With LAK, we obtain for Pb at the Cu position in delafossite YCuO2 (space group R-3m, No. 166) (1/7 substitution) (remark: doubtful: it includes the strain energy of another functional's geometry) a substitution energy of 1.61 eV.

Calculations on the LiAlO2(001) surface (space group P4_12_12, No. 92) (thickness t = 14.1 Å) with HSE06 yield a theoretical smallest direct gap of 5.538 eV.

Calculations on TaNbN2 (space group Pc, No. 7) with PBE yield a volume of 10.9 Å³/atom.

Calculations on MnP-type FeP (space group Pnma) with PBEsol (remark: not the ground state) yield a volume of 10.9 Å³/atom. When it is measured, the volume is 11.80 Å³/atom (diffraction).

With r2SCAN, we obtain for Mg3ZnO4 (space group Cmmm, No. 65) a theoretical widest gap near the Fermi level of 3.928 eV and a theoretical gap between filled and empty levels of 3.928 eV.

With PBE, we obtain for a freestanding sheet of Bi2Sb2Se3Te3 (remark: doubtful) an electron affinity of 4.50 eV.

With PBE, we obtain for a neutral interstitial Cu atom in Ge7C (space group P-43m, No. 215) (32-atom host supercell, Ge-rich regime) a formation energy of 0.92 eV.

Calculations on Pb2ZrTiO6 (space group P4mm, No. 99) with SevenNet-l3i5+D3(BJ) (machine-learned potential) yield a volume of 13.9 Å³/atom.

With HSE06, we obtain for F at the O position (next to 3 Ca and 3 Sr) in Sr2CaO3 (space group P-3m1, No. 164) (-2.4% biaxial strain in the (0001) plane (cubic {111}), 1 in 12 substituted) a theoretical widest gap near the Fermi level of 4.507 eV and a theoretical gap between filled and empty levels of 0.000 eV.

With PBE, we obtain for the (110) surface of WGeSi (space group Cmcm) (12.1 Å film) a surface energy of 1.80 J/m2.

Calculations on Ag at the Cu position in CuAl2SiN4 (space group P-6m2, No. 187) (1/4 substitution) with PBEsol yield a lattice constant a of 3.193 Å, a lattice constant c of 9.151 Å, a mean distance from the doped site to its 3 nearest neighbours of 2.004 Å and a change in volume per atom of 2.156 %.

Calculations on the GeSe2(110) surface (space group I-42d, No. 122) (thickness t = 12.9 Å) with PBEsol yield an ionization potential of 6.13 eV.

With PBE, we obtain for the CoNiTe4(10-10) surface (space group P-3m1, No. 164) (thickness t = 10.0 Å) a theoretical band gap of 0.00 eV.

With B3LYP, we obtain for a neutral Sn-on-Zr antisite in Ba2ZrSnO6 (space group Fm-3m) (40-atom cell) a theoretical widest gap near the Fermi level of 4.468 eV and a theoretical gap between filled and empty levels of 4.468 eV. When undoped BaZr0.5Sn0.5O3 (alloy, Pm-3m) is measured, the band gap is 4.2 eV (UV-vis diffuse reflectance at room temperature).

Calculations on neutral Cd on the Te site in zinc-blende CdTe (space group F-43m, No. 216) (supercell size: 32 atoms) with PBE (remark: doubtful: the moment doesn't fit the electron count, so bands are partly filled on this k-mesh) yield a net spin moment of the cell of 0.593 μB and a largest spin moment on one atom of 0.042 μB.

Calculations on Zr3Cu4Si2 (space group P-62m, No. 189) with PBEsol yield a volume of 15.1 Å³/atom. In the lab, Zr3Cu4Si2 (P-62m) shows a volume of 15.55 Å³/atom (diffraction).

With r2SCAN, we obtain for Si3CGe2 (space group Cm, No. 8) a density of states within about 0.4 eV of the Fermi level of 0.090 states/eV per atom.

Calculations on NbAl12 (space group Im-3) with LDA yield a theoretical band gap of 0.00 eV.

Calculations on In2GaP3 (space group P1, No. 1) with PBEsol yield a volume of 23.5 Å³/atom.

Calculations on InGa2AlP4 (space group C2, No. 5) with rev-vdW-DF2 yield a theoretical band gap of 1.08 eV.

Calculations on TaSnS2Se2 (space group Pm, No. 6) with r²SCAN+rVV10 yield a density of states within about 0.2 eV of the Fermi level of 0.383 states/eV per atom.

Calculations on the (10-10) surface of ZrTaC2 (space group R-3m) (4.6 Å film) with PBEsol yield a density of states within about 0.2 eV of the Fermi level of 0.652 states/eV per atom.

Calculations on a slab cut parallel to the (0001) plane of La3Y (film thickness ~9 Å) with PBE yield a work function of 3.17 eV.

Calculations on HfZrSi2O8 (space group Imm2, No. 44) with PBEsol yield a mean electronic relative permittivity of 4.498 and a long-wavelength refractive index (mean over directions) of 2.121.

Calculations on MgZnGe2O4 (space group Pm) with B3LYP yield a theoretical band gap of 3.47 eV.

With PBE+D3(BJ), we obtain for Ba2LaSbO6 (space group C2/m, No. 12) a volume of 16.5 Å³/atom.

With PBE, we obtain for the (001) surface of rock-salt NbC (space group Fm-3m) (13.5 Å film) a work function of 3.73 eV. Experimentally, NbC (Fm-3m) has a work function of 4.02 eV (298 K).

With PBE, we obtain for the Si2GeSn(11-20) surface (space group R3m, No. 160) (8.2 Å film with H-terminated surfaces) an ionization potential of 4.61 eV.

Calculations on TaNbCN (space group I-4m2, No. 119) with rev-vdW-DF2 yield a density of states within about 0.4 eV of the Fermi level of 0.402 states/eV per atom.

With AM05, we obtain for the Ca2CuO2Cl2(100) surface (space group I4/mmm, No. 139) (thickness t = 7.6 Å) a density of states within about 0.2 eV of the Fermi level of 0.323 states/eV per atom.

With r2SCAN, we obtain for a slab cut parallel to the (10-11) plane of Ni3S2 (film thickness ~8 Å) a work function of 4.67 eV.

With PBE, we obtain for PtNiAl3 (space group P3m1, No. 156) (remark: without LO-TO splitting) a highest zone-center phonon of 372 cm-1.